DFT results

crystal	symmetry	system	experimental value	functional	remark	calculated Eg (direct) [eV]
Cu1 Se2 Y1	P2₁/c	-1.5% isotropic strain within the (100) plane	-	PBEsol	-	0.948
C1 Ge1 Si2	I-42d	+1.5% isotropic strain within the (100) plane	-	optB88-vdW	-	0.573
H2 Nb1 O6 Ta1	R3	-	-	r2SCAN	-	3.265
Cu2 Ga1 In1 O4	C2/m	uniaxial [001] strain of -1%	-	r²SCANh+D4	-	1.843
Li2PbSnTe4	I-4	-	-	MS2	-	1.036
K1 O2 S1 Ta1	P4/mmm	-	-	HSE06	-	1.369
Hf1 O6 Sn1 Sr2	P4/m	-	-	TPSS	-	3.861
SnGe2Si3N8	Pm	+2% uniaxial strain along [001], other dimensions held	-	PBE+D3(BJ)	-	2.447
Cd3SeTe2	P3m1	-	-	HSE06@PBE	-	0.921
AlN	Fm-3m	-3% biaxial strain in the (110) plane	AlN (F-43m): smallest direct gap = 5.93 eV (film, spectroscopic ellipsometry)	GW (G0W0@PBE)	-	7.591
Ge2 O6 Ti1 Zr1	Pmm2	-	-	LDA	-	2.060
Sn2Ge2SeSTe2	Pm	+3% biaxial strain in the (001) plane	-	GW (G0W0@PBEsol)	doubtful: the step to a band edge, which was taken from another method's bands, may not hold here	0.491